At the PET-OMat-S+D3(BJ) (machine-learned potential) level, InGaSe2 (P3m1) (+4.5% shear strain between [11-20] and [0001]) (remark: without LO-TO splitting) shows a highest optical phonon frequency at Γ of 261 cm⁻¹.

At the PET-OMAD-S (machine-learned potential) level, rock-salt YN (uniaxial strain ∥ [001]: +3%) shows a cell volume per atom of 15 A^3/atom. In experiments on unstrained YN (Fm-3m), the volume is 14.65 Å³/atom (diffraction).

According to hybrid DFT (HSE06), AuSb2 (Pnnm) has a cell volume per atom of 26 A^3/atom. Experiment gives AuSb2 (Fm-3m) a volume of 24.57 Å³/atom (diffraction).

At the PET-MAD-S 1.6 (machine-learned potential) level, AgIn2 (R-3m) (remark: doubtful: it relaxed to a cell whose proportions differ from the given one's by over 8%; without LO-TO splitting) shows a highest optical phonon frequency at Γ of 132 cm⁻¹.

According to DFT (r2SCAN), AgTeF6 (Fm-3m) has a unit-cell parameter a of 8.602 Å, a density ρ of 3.647 g/cc and an average nearest-neighbor distance ⟨d_NN⟩ of 2.028 Å.

At the hybrid DFT (HSE06) level, ordered ZnSe0.5Te0.5 (P3m1) shows a unit-cell parameter a of 4.187 Å, a lattice constant c of 20.60 Å, a density ρ of 5.374 g/cc, an average nearest-neighbor distance ⟨d_NN⟩ of 2.536 Å, a minimum first-shell coordination distance d_min of Zn of 2.470 Å and a longest center-to-vertex distance in the Zn coordination polyhedron of 2.665 Å.

At the hybrid DFT (HSE06) level, NbNi2Al (P63/mmc) shows a DOS near E_F (about ±0.2 eV) of 0.400 states/eV per atom.

At the hybrid DFT (HSE06) level, SrLaAu2P2 (P-3m1) (fixed SrLaPt2P2 cell) shows a lowest Γ-point phonon frequency excluding acoustic modes (imaginary reported as negative) of 63.36 cm⁻¹.

According to DFT (r2SCAN), Na2SrBr4 (C2/m) has an average nearest-neighbor distance around Na (CN = 4) of 2.902 Å.

At the hybrid DFT (HSE06) level, CaZn2Al2 (P4/mmm) shows an enthalpy of formation of -0.2 eV/atom.

According to HISS, Ta3Ga (P4/mmm) has a computed VBM–CBM gap of 0.0 eV.

At the HISS level, B20 CoSi (P213) (+3% uniaxial strain along [111]) shows a strain energy of 8.534 meV atom⁻¹ and a stress along the uniaxial loading direction (positive for tension) of 9.339 GPa.

At the hybrid DFT (HSE06) level, Ag3Cl2At (Imm2) shows a computed VBM–CBM gap of 2.0 eV.

According to WC, SrIn5 (P6/mmm) has a DOS near E_F (about ±0.2 eV) of 0.484 states/eV per atom.

At the DFT (PBEsol) level, CoNi3Mn2 (P2/m) (remark: not the ground state) shows a DOS near E_F (about ±0.2 eV) of 1.240 states/eV per atom, a spin polarization near E_F of 22.13 %, a G_H of 102.2 GPa, a Hill Young's modulus E_H of 256.8 GPa, a largest single-site spin moment (m_max) of 2.338 μ_B and a Poisson's ratio (Voigt–Reuss–Hill average) of 0.256.

At the DFT (PBEsol) level, Ca6ZrS8 (Fm-3m) shows a cell volume per atom of 23 A^3/atom.

According to hybrid DFT (HSE06), Ba2Zn2SiGe (P-6m2) has a cell volume per atom of 28 A^3/atom.

At the DFT (PBEsol) level, Ca3AlN3 (P4/mmm) (uniaxial strain ∥ [001]: +2%) (remark: without LO-TO splitting) shows a highest optical phonon frequency at Γ of 938 cm⁻¹.

At the M05-2X level, Al4NAs2Sb (I-4) shows a computed lowest direct band-gap energy E_dir of 3.005 eV.

According to EAM (force field), NiAu3 (P4/mmm) (under biaxial strain of -1.5% in the (001) plane) has a lowest Γ-point phonon frequency excluding acoustic modes (imaginary reported as negative) of 62.36 cm⁻¹.

At the DFT-LDA level, ordered W0.5Mo0.5Rh (P4/mmm) (remark: without LO-TO splitting) shows a highest optical phonon frequency at Γ of 227 cm⁻¹.

According to mTASK, TaMnCoAl (F-43m) has a hole eff. mass (directional harmonic avg.) of 0.669 mₑ.

At the MS-B86bl level, InAl2P2As (Cm) shows an enthalpy of formation of -0.5 eV/atom.

According to optPBE-vdW, LaAlSi2 (P-3m1) has a DOS near E_F (about ±0.2 eV) of 0.331 states/eV per atom.